Formula	Space group	System	Theory	Result	experimental value
CdHgAsI	R3m	-1% biaxial strain in the (0001) plane	DFT-LDA	cell volume per atom 31 Å³/atom	-
tetragonal perovskite BaTiO3	-	+0.5% biaxial strain in the (001) plane	r²SCAN	theoretical E_g^dir 2.707 eV	unstrained BaTiO3 (P4mm): smallest direct gap = 3.05 eV (298 K, optical absorption)
Mg2GeZnO4	Amm2	on the lattice of Mg2CdZnO4	DFT-LDA	theoretical E_g^dir 2.006 eV	-
alpha-Ti	P6_3/mmc	-	EAM (force field)	cell volume per atom 18 Å³/atom	volume = 17.64 Å³/atom (diffraction)